Experiment gives Bi2S3 (Pnma) an electron mass of 0.76 m_e (polycrystal, 3.4e+19 carriers per cm³, 295 K). PBEsol predicts that Bi2S3 (P31c) (+0.8% equibiaxial strain in (0001)) has an electron effective mass of 0.22 m_e. PBEsol predicts that In3Pt4Sn (I4/mmm) has a computed energy gap of 0.00 eV. HSE06 predicts that PbSSeSr (R3m) (with the lattice vectors of SrCaSSe) has a computed minimum vertical band gap of 2.248 eV. Experimentally, unstrained OTi6 (P-31c) has a volume of 15.49 Å³/atom (diffraction). GFN1-xTB (tight binding) predicts that OTi6 (P-31c) (+3.6% equibiaxial strain in (10-10)) has an atomic volume of 16.4 Å3/atom. vdW-DF2 gives S3Se2Zn5 (R3m) (-2.25% [0001] uniaxial strain) an electron effective mass of 0.12 m_e. PBEsol gives AuCu2Pd3Pt2 (C2/m) an atomic volume of 14.3 Å3/atom. SevenNet-0 (machine-learned potential) predicts that LaPtSn2 (P21/m) has an atomic volume of 26.0 Å3/atom. r2SCAN gives Cd5Sc4Ti (P4/mmm) (+1% equibiaxial strain in (110)) (remark: doubtful) an atomic volume of 21.5 Å3/atom. HISS gives Au5Mn2Si (Pbam) an electronic density of states near the Fermi level (within about 0.4 eV) of 0.251 states/eV per atom, an electron spin polarization in an energy window around EF of -17.75 % and a maximum site-projected spin moment of 4.629 μB. rev-vdW-DF2 predicts that HfS4Ti (C2/m) has a formation energy of -1.58 eV per atom. r2SCAN+rVV10 gives HP1-S2Si (+2.4% shear deformation between [010] and [100]) an electron effective mass of 0.65 m_e. HSE06 gives CoFeSi (Pnma) (+1.2% equibiaxial strain in (010)) a magnetic moment per atom of 1.22 μB per atom. When C14H18Br2N2Pd (P-1) is measured, a = 7.746, b = 7.879, c = 7.913 Å (single crystal, 100 K, single-crystal X-ray diffraction, on the paper's own axes). r2SCAN+D3(BJ) gives C14H18Br2N2Pd (P-1) (at 4 GPa) a unit-cell edge length a of 6.678 angstrom, a cell parameter along the b axis of 7.480 angstrom, a c of 7.742 angstrom, a calculated density of 2.566 g/cc, a nearest-neighbor distance averaged over all atoms of 1.226 angstrom and a minimum first-shell distance around C of 1.079 angstrom. HSEsol+SOC gives C4H8N12Se6 (P21/c) (remark: doubtful: the gap is so narrow that the bands may be inverted) an electron effective mass of 0.91 m_e. HSE06+D3 predicts that FeGaI6 (Cm) has a computed energy gap of 2.15 eV. r2SCAN predicts that A15 AlMo3 (+1.5% equibiaxial strain in (111)) has a strain-induced change in total energy of 8.144 meV per atom and an average in-plane normal stress (+ tensile, − compressive) of 5.782 GPa. PBEsol predicts that FeMgSc2 (P4/mmm) (+1% equibiaxial strain in (001)) has a computed energy gap of 0.00 eV. PBEsol predicts that AlBi3Cd3Ga2Te3 (Cm) (ordered, space group Cm, 56% unlike pairs) has an energy relative to the Cm ordering with 67% unlike pairs of -0.162 meV per atom. r2SCAN gives L12 Pd3Ti (-1.2% [111] uniaxial strain) an electronic density of states near the Fermi level (within about 0.2 eV) of 0.493 states/eV per atom, an average electron speed at the Fermi level of 2.294 10⁵ m/s, a strain-induced change in total energy of 2.097 meV per atom and a tension-positive uniaxial stress of -3.693 GPa. PBEsol predicts that AuFe2Y3 (P4/mmm) (remark: doubtful: the cell's symmetry or starting geometry may have kept it from a lower structure) has a calculated density of 7.817 g/cc, a nearest-neighbor distance averaged over all atoms of 2.887 angstrom, a unit-cell edge length a of 3.517 angstrom, a c of 9.879 angstrom and an average Fe-site bond length (8 nearest neighbors) of 2.900 angstrom. SevenNet-0 (machine-learned potential) gives tetrataenite (FeNi) (external pressure of 2 GPa) (remark: without LO-TO splitting) a highest optical phonon frequency at Γ of 284 cm-1. HSE12s+SOC predicts that TaV7 (I4/mmm) (+1.5% shear deformation between [001] and [100]) has a computed energy gap of 0.00 eV. PBEsol gives F6PdTa (Fm-3m) (remark: without LO-TO splitting) a highest optical phonon frequency at Γ of 672 cm-1. HSE06+D3(BJ) gives 2H-Se2Ta an electronic density of states near the Fermi level (within about 0.2 eV) of 0.660 states/eV per atom. r2SCAN gives Au2Ga (Fm-3m) a bulk modulus K of 113 GPa. PBEsol gives Co3CuAl6 (P3m1) an electronic density of states near the Fermi level (within about 0.2 eV) of 0.638 states/eV per atom. HSE06 gives CrHfCN (P21/c) a magnetic moment per atom of 0.72 μB per atom. r2SCAN+rVV10 predicts that LaMnAl6 (P4/mmm) (no spin) (remark: doubtful: it includes the strain energy of another functional's geometry) has a ΔE vs. FM start of 948.5 meV per Mn atom. LDA predicts that BCo (I41/amd) has an electronic density of states near the Fermi level (within about 0.2 eV) of 0.730 states/eV per atom. RPA@PBEsol predicts that Co2NbSi (Fm-3m) (remark: doubtful: it includes the strain energy of another functional's geometry) has a formation energy of -0.29 eV per atom. PBEsol predicts that Co2GeMoSi2Ti3 (Ima2) has an atomic volume of 13.5 Å3/atom. r2SCAN+SOC gives AsSc2Te (R-3m) (+3% [11-20] uniaxial strain) an electronic density of states near the Fermi level (within about 0.2 eV) of 0.493 states/eV per atom and an average electron speed at the Fermi level of 4.445 10⁵ m/s.